Calculated properties

compound & space group & method & remark & result & experimental value \\
\hline
TbBiCl$_{6}$ & C2 & r2SCAN+rVV10 & - & E$_{f}$ -1.94 eV/atom & - \\
Mg$_{6}$TiO$_{8}$ & Fm$\bar{3}$m & r2SCAN & - & E$_{f}$ -3.03 eV/atom & - \\
RhI$_{3}$ & C2/m & r2SCAN+D4 & - & modulus of elasticity in shear 11 GPa; Young's modulus of elasticity 29 GPa & - \\
Gd$_{3}$ScTa$_{12}$O$_{36}$ & Cm & r2SCAN & the magnetic order is undecided & net magnetic moment μ 0.13 μ_B/atom & - \\
Bi$_{3}$AsS$_{3}$(100) surface & P2$_{1}$/m & r2SCAN+rVV10 & - & surface formation energy 0.37 J/m^2 & - \\
Cu5O2(AsO4)2 & P-1 & r2SCAN+U+rVV10 & - & density 5.42 g/cm³; E$_{compound}$ − E$_{competing}$ phases 12 meV atom⁻¹ & - \\
Mn3Co4Ga & I4/mmm & r2SCAN & - & Fermi velocity (RMS average) 2.50 10⁵ m/s; plasma frequency for light polarized along a 3.00 eV; ω$_{p}$ (E ∥ b) 3.00 eV; Drude plasma frequency for E ∥ c 2.57 eV & - \\
CaSn$_{4}$Te$_{5}$ & R$\bar{3}$m & r2SCAN, over all directions & - & CBM effective mass 0.35 mₑ & - \\
ilmenite-type LiNbO$_{3}$ & - & the RPA on formation and cohesion (on r2SCAN's orbitals) & - & RPA formation energy -2.67 eV/atom; cohesive energy in the random-phase approximation 5.83 eV/atom & LiNbO3 (rhombohedral, R3c): formation enthalpy = -1342 kJ/mol (powder, 298 K, oxide melt solution calorimetry with thermochemical cycle) \\
Cu$_{2}$Al$_{2}$TeSe$_{3}$ & C2 & r2SCANh & - & net magnetic moment μ 0.00 μ_B/atom & - \\
CaCo3V4O12 & P1 & r2SCAN+U & the magnetic order is undecided & net magnetic moment μ 0.00 μ_B/atom & - \\
Y$_{6}$GaSe$_{2}$S$_{3}$(10$\bar{1}$) surface & C2/m & r2SCAN+rVV10 & - & electron work function 2.81 eV & - \\
monoclinic SrBiO$_{3}$ & - & r2SCAN & - & density 7.39 g/cm³; E$_{compound}$ − E$_{competing}$ phases -3 meV atom⁻¹; cohesive energy of the solid 4.52 eV/atom & - \\
Mg$_{2}$GaPN$_{4}$(110) surface & Pc & r2SCAN & may be polar & surface formation energy 1.74 J/m^2 & - \\
RbNaCdO$_{2}$ & C2/c & HSE06 & - & calculated minimum direct band gap 2.63 eV & - \\
Ca$_{2}$AlTaO$_{6}$ & P2$_{1}$/c & HSE06 & - & calculated minimum direct band gap 5.97 eV; calculated E$_{g}$^SOC 5.80 eV & - \\